With GGA-PBE, we obtain for a sheet of GeGaSbSe4 an EA of 4.76 eV. With GGA-PBEsol, we obtain for MnFe7B4 in Cmm2 (-1.2% biaxial strain in the (001) plane) a volume of 8.4 Å^3/atom. Calculations on Ca3SbN in Pm-3m, cubic with HSE06@PBE yield a computed min. direct gap of 1.328 eV. Calculations on Mg2LaTaO6 in R-3, rhombohedral with MS2 (remark: doubtful) yield an average electron effective mass of 1.45 mₑ. Calculations on AuCuSn2 in P3m1, trigonal (under uniaxial strain of -1% in the [0001] direction) with PET-OMat-S (machine-learned potential) yield a volume of 21.5 Å^3/atom. Calculations on Fe3NiN in Pm-3m with RPBE yield a N(EF) of 0.955 states/eV per atom, a spin polarisation near the Fermi level of -47.84 % and a max. atomic spin moment ms of 2.289 Bohr magnetons. Calculations on BST50 in Pmm2, orthorhombic (under 3 GPa) with GGA-PBEsol yield an average electron effective mass of 0.56 mₑ. Calculations on KCu2VSe4 in Ama2, orthorhombic ((100) in-plane biaxial strain of -2%) with MACE-MPA-0 (machine-learned potential) yield a volume of 25.4 Å^3/atom. As measured, unstrained KCu2VSe4 (Ama2) has a volume of 24.37 Å³/atom (293 K, diffraction). Calculations on monoclinic tantalum ditelluride in C2/m, monoclinic (-1.5% biaxial (001) strain at constant perpendicular cell length) with rev-vdW-DF2 yield a computed band gap of 0.00 eV. In the lab, unstrained TaTe2 (C2/m) shows a band gap of 0 eV (metallic, no gap). Calculations on Mn2Ni4ZnGe in C2/m, monoclinic with MACE-MPA-0 (machine-learned potential) yield a bulk modulus K of 162 GPa. Calculations on wurtzite SiGe (+2% [1-100] uniaxial strain, lateral dimensions fixed) with LDA yield a strain energy per atom of 4.474 meV per atom and a uniaxial stress (+ tensile, − compressive) of 3.433 GPa. With LDA (VWN)+U, we obtain for Li2CoCl4 in Cmmm, orthorhombic (under uniaxial strain of +1% in the [010] direction) a magnetic moment per atom of 0.43 μ_B/atom. Experimentally, unstrained Li2CoCl4 (Cmmm) has a saturation moment per atom of 0.34 μB (powder, in a saturating field, 2.5 K, SQUID magnetisation at 70 kOe). Calculations on Ti4Co5Ni in P4/mmm, tetragonal with LDA yield a spin polarisation near the Fermi level of -9.81 %. Calculations on Sn5Ge7Si4 in P3m1, trigonal with GGA-PBEsol yield a volume of 25.4 Å^3/atom. With SevenNet-0 (machine-learned potential), we obtain for CaCdSi2O6 in C2/c, monoclinic a minimum optical phonon frequency ω_min at the Γ point (imaginary modes negative) of 72.01 cm-1. Calculations on CdHgSTe in R3m with GGA-PBE yield a minimum optical phonon frequency ω_min at the Γ point (imaginary modes negative) of 22.82 cm-1.